Simulation summary

1. tetragonal CoNi2GeAl2 (P4mm), -1.2% uniaxial deformation along [110]: GGA-PBE unit-cell parameter a 2.890 Å, lattice constant c 8.742 Å, density 6.889 g/cm³, average nearest-neighbor distance 2.484 Å, minimum first-shell distance around Ni 2.492 Å, longest Ni bond length in the first coordination shell 2.945 Å
2. Ag2Bi (R-3m): RPBE resistivity–mean free path product in the basal plane 10.99 10⁻¹⁶ Ω m², c-axis resistivity scaling figure of merit (ρ0λ) 14.07 10⁻¹⁶ Ω m²
3. tetragonal CuAl intermetallic (P4/mmm): GGA-PBE (remark: doubtful) average band velocity magnitude at EF 8.623 10⁵ m/s
4. tetragonal AgBiCrMoO8 (I-4), (110) in-plane biaxial strain of -1%: CHGNet 0.3.0 (machine-learned potential) V/N 13 Å3/atom
5. rhombohedral ordered Al1.5Ga0.5S3 (R3), +1.5% uniaxial deformation along [0001]: GGA-PBE lowest optical-branch frequency at the BZ center (negative for an imaginary mode) 104.4 1/cm, average high-frequency dielectric constant 8.055, directionally averaged long-wavelength refractive index 2.838
6. orthorhombic ordered Cd0.25Zn0.75Se (Pmm2), (100) in-plane biaxial strain of +2.4%: HSE06@PBE calculated band gap 1.5 eV [experiment: Cd0.25Zn0.75Se (alloy, F-43m): band gap = 2.46 eV (film, 15 K, photoluminescence)]
7. Sn2SSe (R-3m): GGA-PBE V/N 26 Å3/atom
8. cubic cesium lead tribromide (Pm-3m): r²SCAN V/N 42 Å3/atom [experiment: volume = 40.45 Å³/atom (diffraction)]
9. trigonal Mg4WSiO8 (P3m1): TPSS (remark: doubtful: it includes the strain energy of another functional's geometry) heat of formation -2.4 eV/atom
10. hexagonal cadmium telluride (P63/mmc), at 1 gigapascals: GGA-PBE calculated band gap 0.0 eV [experiment: CdTe (β, F-43m) at ambient pressure: band gap = 1.44 eV (300 K)]
11. rhombohedral ordered Sn0.0625Ge0.1875Si0.75 (R3m), (0001) in-plane biaxial strain of +0.75%: GGA-PBEsol E(ε) − E(0) 1.311 meV atom⁻¹, half-trace of the in-plane stress tensor (compression negative) 1.336 GPa
12. rhombohedral HfTi4C2N3 (R3m), +1% equibiaxial strain in (0001), other strain components zero: vdW-DF2 density of electronic states g(E) within roughly 0.2 eV on either side of the Fermi level 0.312 states/eV per atom